## La4Ni4Ge2AsP in Imm2, No. 44, +0.8% [010] uniaxial strain
r2SCAN meta-GGA results
volume: 20.6 Å³ per atom

## Mg5BeNiS8 in Immm
PET-MAD-S 1.6 (machine-learned potential) results
volume: 17.5 Å³ per atom

## NaLiBeGeSe4 in I-4, No. 82
DFT-LDA results
volume: 21.8 Å³ per atom

## Pt2Al in Pnma, No. 62, (010)-plane biaxial strain: -1.2%
DFT (PBEsol) results
volume: 14.3 Å³ per atom

## CGa4F6O in R3m, No. 160, pressurized to 1 GPa
r2SCAN+D3(BJ) results
volume: 16.6 Å³ per atom

## InGa2AlP4 in I-4, No. 82
MACE-MPA-0 (machine-learned potential) results
volume: 22.3 Å³ per atom

## TaN in P-62m
DFT (PBEsol) results
volume: 11.2 Å³ per atom
expt.: volume = 11.34 Å³/atom (diffraction)

## Co2Pt2NiAl in C2/m, spins parallel
DFT (PBEsol) results
volume: 12.5 Å³ per atom

## CoNi3GeSi3 in R3, No. 146, (0001)-plane biaxial strain: -1.5%
SevenNet-l3i5 (machine-learned potential) results
volume: 11.6 Å³ per atom

## Y4HfRh5 in P4/mmm, No. 123
r2SCAN meta-GGA results
volume: 19.4 Å³ per atom

## Ti3Ni4Ge4 in Immm, No. 71
PET-OMat-S (machine-learned potential) results
volume: 14.0 Å³ per atom

## AsSbSeTe2 in C2, No. 5, pressurized to 2 GPa
PET-MAD-S 1.6 (machine-learned potential) results
remark: doubtful: it relaxed to a cell whose proportions differ from the given one's by over 8%
volume: 29.8 Å³ per atom

## Ni4InSn2Sb in Pmm2, No. 25
PET-OMat-S (machine-learned potential) results
volume: 16.7 Å³ per atom

## Y2PbSi in Amm2
DFT (PBEsol) results
volume: 24.5 Å³ per atom

## VHf2SeS5 in Cm, at 3 GPa
rVV10 results
volume: 20.3 Å³ per atom

## LaScAl2O6 in P4/mmm, No. 123, pressurized to 3 GPa
r2SCAN meta-GGA results
volume: 10.0 Å³ per atom